First-principles data

Crystal  Space group  System  Method  Remark  Result  expt.
AgAuS  Cmcm  -  GGA-PBEsol  -  volume 19.9 Å³/atom  -
Fe4ScY  F-43m  -  PW91  -  net spin moment 0.98 μB per atom  -
ordered HgSe0.5S0.5  P-4m2  ε_biax = -3.6% in the (100) plane, all other strains zero  SevenNet-l3i5 (machine-learned potential)  without LO-TO splitting  highest optical phonon frequency at Γ 243 cm^-1  -
C3Ta2W  C2/m  10 GPa  PET-MAD-S 1.6 (machine-learned potential)  -  volume 10.5 Å³/atom  -
Gd5Ru3Al2  I213  -  PBE+U  -  unit-cell parameter a 9.728 Å  -
gallium selenide (GaSe)  -  sheet, uniaxial strain εyy = +1.5%, y in-plane and ⊥ shortest lattice vector  GGA-PBE  without LO-TO splitting  highest optical phonon frequency at Γ 291 cm^-1  -
ordered Si0.5Ge0.25Sn0.25  P-4m2  -  GW (G0W0 from PBE)  -  calculated Eg^dir 0.654 eV  -
GaPTa  P-62m  -  GGA-PBEsol  -  volume 15.4 Å³/atom  -
Sn3SiO8  P3m1  -  GGA-PBE  -  calculated band gap Eg 1.69 eV  -
O4TiV  I-4m2  -2.4% [001] uniaxial strain  GGA-PBE  -  unit-cell parameter a 3.796 Å; lattice parameter c 9.347 Å; density ρ 4.015 g cm⁻³; mean nearest-neighbour (NN) spacing 1.932 Å; shortest Ti–neighbor distance in the first coordination shell 1.939 Å; maximum distance from Ti to its first-shell neighbors 2.008 Å  -
GeSc3SbSe7  P3m1  -  r2SCAN meta-GGA  -  electron effective mass m* 1.45 m0  -
Li8HfO6  R-3  +3.6% biaxial strain in the (0001) plane, other dimensions held  r2SCAN meta-GGA  -  electron effective mass m* 0.63 m0  -
AlAsIn2Sb2  P3m1  -  GGA-PBEsol  -  volume 30.4 Å³/atom  -
ordered Mg0.25Zn0.75O  Amm2  +1.5% [001] uniaxial strain  GGA-PBE  -  volume 13.0 Å³/atom  -
GeSc2Te4  -  sheet  PET-MAD-S 1.6 (machine-learned potential)  -  average in-plane Young's modulus Y2D 90.68 N/m  -
GeLiO5Ta  C2/c  -1.2% [010] uniaxial strain  GGA-PBEsol  -  volume 12.5 Å³/atom  unstrained GeLiO5Ta (C2/c): volume = 12.59 Å³/atom (diffraction)